Calculated properties

When MnSnO3 (R-3) is measured, the volume is 12.02 Å³/atom (diffraction).
Q: What does DFT (PBEsol) give for LiNbO3-type manganese metastannate (remark: not the ground state)?
A: The V/N is 11.8 Å^3/atom.

Task: estimate the HSE06@PBE result for BaCaYSbO6 [F-43m].
Answer: calculated lowest direct bandgap 5.162 eV

In experiments on K3Bi (P63/mmc), the volume is 45.17 Å³/atom (diffraction).
Q: What does optB88-vdW give for cubic potassium bismuthide [Fm-3m]?
A: The V/N is 39.0 Å^3/atom.

Task: estimate the MACE-MPA-0 (machine-learned potential) result for Ta5NbC6 [Cmmm].
Answer: softest optical mode frequency at q = 0 (negative if unstable) 114.0 cm-1

Q: What does SevenNet-l3i5 (machine-learned potential) give for RbLaTiO4 [I4mm]?
A: The softest optical mode frequency at q = 0 (negative if unstable) is -133.6 cm-1.

Task: estimate the rVV10 result for Ga2TeSe [P-6m2] (under 4 GPa).
Answer: softest optical mode frequency at q = 0 (negative if unstable) 32.64 cm-1

Q: What does HSE06@PBE give for GeSi3O8 [Cmmm]?
A: The calculated VBM–CBM gap is 5.93 eV.

Q: What does DFT (PBE) give for CdZnTe2 [P-4m2] (biaxially strained by +2.4% in the (110) plane, cell otherwise fixed)?
A: The hole effective mass m_h* harmonically averaged over directions is 0.151 m_0, the strain energy per atom is 9.945 meV per atom and the avg. in-plane stress (+ = tension) is 1.972 GPa.

Task: estimate the DFT (PBE) result for Si2GeSn [Pmm2] (biaxially strained by -2.4% in the (001) plane, cell otherwise fixed).
Answer: strain energy per atom 14.31 meV per atom and avg. in-plane stress (+ = tension) -4.023 GPa

Task: estimate the DFT (PBEsol) result for Mo4IrPt2Ag [Pmm2] (remark: doubtful: it includes the strain energy of another functional's geometry).
Answer: ΔH_f -0.12 eV per atom

Q: What does rev-vdW-DF2 give for Si4C3Ge [Amm2]?
A: The V/N is 12.8 Å^3/atom.

Q: What does PBE+D3(BJ) give for HfSSe [P63mc]?
A: The V/N is 22.8 Å^3/atom.

Q: What does DFT (PBEsol) give for BaHf3O6 [P4/mmm]?
A: The V/N is 13.5 Å^3/atom.

In the lab, Sb (R-3m) shows a bulk modulus of 38.3 GPa (298 K, isothermal).
Task: estimate the SevenNet-l3i5 (machine-learned potential) result for rhombohedral Sb [R-3m].
Answer: K_0 38 GPa

Task: estimate the DFT (LDA) result for Hg4Se3Te [P3m1].
Answer: V/N 29.6 Å^3/atom

Q: What does DFT (LDA) give for PdNi [P-6m2] (biaxial ε_∥ = +0.75%, (10-10) plane)?
A: The electronic DOS in a window of about ±0.2 eV centered on the Fermi energy is 2.077 states/eV per atom, the Fermi velocity averaged over the Fermi surface is 1.931 10⁵ m/s, the spin polarization near the Fermi level is -80.61 % and the maximum local spin moment is 0.822 μB.

Q: What does DFT (PBEsol) give for LuRhCo [Imma]?
A: The net magnetic moment μ is 0.20 Bohr magnetons per atom.

Q: What does DFT (PBE) give for Al2TaNbN4O2 [P1]?
A: The unit cell dimension a is 5.451 Å, the b is 5.833 Å, the unit-cell parameter c is 5.842 Å, the calculated density is 4.170 g/cm^3, the average distance from each atom to its closest neighbor is 1.837 Å and the shortest Al–X distance (X in the first shell) is 1.770 Å.

When Ge (diamond, Fd-3m) is measured, the bulk modulus is 77.2 GPa (298 K).
Task: estimate the DFT (PBE) result for 4H-germanium [P63/mmc].
Answer: K_0 60 GPa

Task: estimate the PBE+D3(BJ) result for HfTiI8 [C2].
Answer: average nearest-neighbor distance at the 6-coordinate Hf site 2.843 Å

Q: What does DFT (LDA) give for InGaSb2 [P3m1] (remark: doubtful)?
A: The VRH shear modulus G is 24.09 GPa, the Hill Young's modulus E_H is 62.20 GPa, the C11 is 81.89 GPa, the C12 is 37.31 GPa, the C13 is 26.17 GPa and the C33 is 103.4 GPa.

Q: What does SCAN give for HfCu3O4 [P2/m] (at 1.5 GPa)?
A: The maximum local spin moment is 0.642 μB.

Task: estimate the DFT (r2SCAN) result for Ba2MnZn2F10 [C2/m].
Answer: net magnetic moment μ 0.00 Bohr magnetons per atom

Measurements on Si3N4 (P63/m) at ambient pressure find a volume of 10.40 Å³/atom (295 K, diffraction).
Q: What does PET-OMAD-S (machine-learned potential) give for willemite-II silicon nitride (under 1.5 GPa)?
A: The V/N is 9.6 Å^3/atom.

Q: What does DFT (PBE) give for SnHfO4 [Cmmm]?
A: The softest optical mode frequency at q = 0 (negative if unstable) is 117.2 cm-1.

Q: What does DFT (PBE) give for Mg2Zn3Se5 [R3m]?
A: The ΔH_f is -0.91 eV per atom.

Task: estimate the DFT (PBE) result for Ba3Al3SiGe2 [R32] (biaxial ε_∥ = +3%, (0001) plane).
Answer: electronic DOS in a window of about ±0.2 eV centered on the Fermi energy 0.574 states/eV per atom and avg. in-plane stress (+ = tension) 2.923 GPa

Q: What does DFT (PBEsol) give for Co3Mn [Pm-3m]?
A: The calculated VBM–CBM gap is 0.00 eV.

Task: estimate the DFT (r2SCAN) result for α-PbO2-type tin dioxide (-0.75% [100] uniaxial strain).
Answer: distance from tin to the furthest atom in its first coordination sphere 2.105 Å and mean lateral strain ε_lat 0.293 %

Task: estimate the DFT (r2SCAN) result for AlSiGeTaO8 [I-4m2] (+1% biaxial strain in the (001) plane, other dimensions held).
Answer: average distance from each atom to its closest neighbor 1.737 Å, shortest Ge–X distance (X in the first shell) 1.764 Å and distance from germanium to the furthest atom in its first coordination sphere 1.764 Å

Task: estimate the DFT (PBE) result for beta-nickel monoaluminide (-2% [111] uniaxial strain).
Answer: electronic DOS in a window of about ±0.2 eV centered on the Fermi energy 0.418 states/eV per atom, Fermi velocity averaged over the Fermi surface 7.293 10⁵ m/s, strain energy per atom 4.654 meV per atom and σ (uniaxial, tension positive) -6.113 GPa

Experimentally, unstrained SiC (4H, P63mc) has a band gap of 3.26 eV (below 5 K).
Task: estimate the DFT (LDA) result for 4H-SiC [P63mc] (+0.75% biaxial strain in the (0001) plane).
Answer: calculated VBM–CBM gap 2.20 eV